Simulation summary

Task: estimate the r2SCAN meta-GGA result for chalcopyrite-type NaPN2.
Answer: mean atomic volume 11 Å3/atom
Experimentally, it has a volume of 10.78 Å³/atom (diffraction).

Q: What does r²SCAN+rVV10 give for NbCuSiSb [P4mm, tetragonal]?
A: The net spin moment is 0.0 μB per atom.

Task: estimate the a learned potential, on a structure that the potential relaxed and DFT didn't result for Lu2Co3NiTl2 [Pmm2, orthorhombic].
Answer: equilibrium volume V_0 from ML force field relaxation only (no DFT relaxation) 17.31 Å3/atom, ΔE_f with both energy and relaxation from an ML potential instead of DFT -0.241 eV atom⁻¹ and MLP-predicted formation energy with respect to competing phases for a structure relaxed by the MLP only, without DFT 48 meV per atom

Q: What does r2SCAN meta-GGA give for BaTaAg [P6_3/mmc, hexagonal]?
A: The maximum local magnetic moment is 1.40 μ_B, the μ_0M_s is 0.00 T, the magnitude of the spin polarization at the Fermi level is 0.00 % and the energy change from FM to the most stable non-FM ordering is -72 meV per magnetic atom.

Task: estimate the r²SCAN+U+rVV10 result for TiSO4 [Fmm2, orthorhombic].
Answer: crystal density 2.08 g cm⁻³, formation energy with respect to competing phases 154 meV per atom and D(E_F) 0.12 per eV per atom

Q: What does r²SCAN+rVV10 give for SnSi2O5 [P4/mnc, tetragonal]?
A: The crystal density is 2.82 g cm⁻³, the formation energy with respect to competing phases is 61 meV per atom and the cohesive energy (E_coh) is 6.01 eV atom⁻¹.

Task: estimate the r2SCAN meta-GGA result for YMoN2 [Pnma].
Answer: crystal density 7.37 g cm⁻³, cohesive energy (E_coh) 6.14 eV atom⁻¹ and D(E_F) 0.076 per eV per atom

Task: estimate the r²SCAN+rVV10 result for Ga3TiS6 [P-31m].
Answer: shear modulus G 25 GPa and Young's modulus (Y) 62 GPa

Q: What does r2SCAN meta-GGA give for Ti2W13Mn [R-3m]?
A: The crystal density is 16.89 g cm⁻³, the formation energy with respect to competing phases is 54 meV per atom, the cohesive energy (E_coh) is 7.27 eV atom⁻¹ and the D(E_F) is 0.46 per eV per atom.

Task: estimate the r²SCAN+rVV10 result for the NaAsSe2(010) surface [Pc, monoclinic].
Answer: valence band maximum below the vacuum level 5.3 eV

Q: What does r2SCAN meta-GGA give for ScGa2N3 [R3m, rhombohedral]?
A: The calculated band gap is 2.8 eV.

Task: estimate the r2SCAN meta-GGA result for Fe4Ni4N [I4/mmm, tetragonal].
Answer: heat of formation 0.0 eV atom⁻¹

Q: What does r2SCAN meta-GGA give for WCu3 [Pbcm]?
A: The net spin moment is 0.0 μB per atom.

Q: What does r2SCAN meta-GGA give for Sr3Ti2VN6 [P4/nmm, tetragonal]?
A: The calculated band gap is 0.0 eV.

Task: estimate the r2SCAN meta-GGA result for Sc2FeNi4AlB2 [P4/mbm, tetragonal].
Answer: crystal density 6.25 g cm⁻³, formation energy with respect to competing phases 51 meV per atom, cohesive energy (E_coh) 5.27 eV atom⁻¹ and D(E_F) 0.50 per eV per atom

Q: What does r²SCAN+U give for Cr2VO5 [C2/c, monoclinic]?
A: The mean atomic volume is 10 Å3/atom.